Q: What does HSE06@PBE give for the (001) surface of monoclinic ZrO2 [P21/c] (5.2 Å film)?
A: The computed band gap is 5.90 eV.
In experiments on bulk ZrO2 (P21/c), the band gap is 5.5 eV.

Q: What does DFT-PBEsol give for GaN4ScY2 [Pm]?
A: The computed band gap is 1.55 eV.

Q: What does HSEsol give for 1T-tin diselenide?
A: The computed band gap is 0.93 eV.
Measurements on it find a band gap of 1.05 eV (approximate value).